Mg-Co-Zn compound MgCoZn₁₂ [No. 12], (100) face, 10.4 Å slab by r²SCAN => mean nearest-neighbour (NN) spacing 2.541 angstrom, film thickness measured between the outermost atomic centers 9.257 angstrom, minimum interatomic distance 2.468 angstrom
Sc4PdNi2Zn [R-3m] by vdW-DF2 => DOS within ~0.2 eV of E_F 0.823 states/eV per atom
Co-Fe compound CoFe [No. 221], (110) face, 4.0 Å slab by PBEsol+SOC => E_surf 2.58 J m⁻²
calcium copper oxide CaCuO₂ [No. 65], (110) face, 13.5 Å slab by PET-MAD-S 1.6 (machine-learned potential) => E_surf 1.39 J m⁻²
Ca₂AuAsO₆ [No. 12] by HSE06 => E_form -1.78 eV/atom
SrSiO3 [Pm-3m], Re substituting for Si, 1 in 8 by AM05 => net spin magnetization integrated over the cell 3 Bohr magnetons, highest spin magnetic moment among all atomic sites 1.912 Bohr magnetons
gold indium aluminum telluride Au₂InAlTe₄ [No. 121] by r²SCAN => theoretical energy gap 0.00 eV
manganese silicide Mn₅Si₃ [No. 193], iron substituting for manganese (Fe_Mn) (15-fold site), 1 out of 20 by SOGGA => DOS within ~0.4 eV of E_F 1.173 states/eV per atom
tungsten vanadium oxide WVO₄ [No. 113] by r²SCAN => E_form -2.37 eV/atom
hexagonal nickel nitride, (112̄0) face, 4.5 Å slab by PET-OMat-S (machine-learned potential) => E_surf 1.81 J m⁻²
NiGeP3 [Cc] by PET-OMat-S (machine-learned potential) => V/N 16.3 Å³ per atom
LaYNi4Ga2 [P-6m2], Zn substituting for Ni (next to 3 Ga, 1 La, 3 Ni and 3 Y), 1 in 16 by LDA (remark: doubtful: it includes the strain energy of another functional's geometry) => substitutional energy 0.26 eV
rubidium metaarsenite [No. 57], neutral vacant rubidium site (Vac_Rb), 32-atom supercell by r²SCAN => mean radial displacement of the defect's first coordination shell (positive outward) 0.118 angstrom, largest displacement magnitude among host-lattice atoms 0.458 angstrom
Ni-Cu-Ga compound Ni₃Cu₂Ga [No. 65], (100) face, 3.7 Å slab by HSEsol+SOC => DOS within ~0.2 eV of E_F 0.358 states/eV per atom
magnesium mercury cadmium telluride MgHgCdTe₃ [No. 156], copper substituting for cadmium (Cu_Cd) (site 2 of 2), 16.7% Cu substitution by vdW-DF-cx (remark: doubtful) => net spin magnetization integrated over the cell 0.295 Bohr magnetons, highest spin magnetic moment among all atomic sites 0.060 Bohr magnetons
beryllium mercury sulfide BeHg₃S₄ [No. 121] by N12 (remark: doubtful: it includes the strain energy of another functional's geometry) => E_form -0.27 eV/atom
Mn2Fe5 [P-1], (010) surface, 10.6 Å film by HSE06 => magnetic moment per atom 3.24 Bohr magnetons per atom
Ca2CrN3 [P-1], (100) surface, 4.7 Å film by HSE06 => ionization potential (IP) 3.22 eV
Ga₅AlN₂As₄ [No. 8], carbon substituting for nitrogen (C_N) (site 1 of 2), 1 out of 6 by r²SCAN => substitutional energy 1.59 eV
ZnTe [Pmmn], (010) surface, 6.6 Å film by PBEsol+D3(BJ) => electron affinity χ 3.68 eV; vs experiment: ZnTe (F-43m): electron affinity 3.53 eV
Ca2Pd6Si [R-3m], Pb substituting for Si, 1 in 4 by HSE06 => DOS within ~0.4 eV of E_F 0.198 states/eV per atom
Rh-Al compound Rh₃Al₄ [No. 166], (0001) face, 13.4 Å slab by HSE06 => theoretical energy gap 0.00 eV
Ta5NbRh2 [P-4m2], W substituting for Nb, 1 in 4 by PBEsol => substitutional energy 0.44 eV
Sc₆As₂SeS₃ [No. 5] by AM05 => DOS within ~0.4 eV of E_F 0.456 states/eV per atom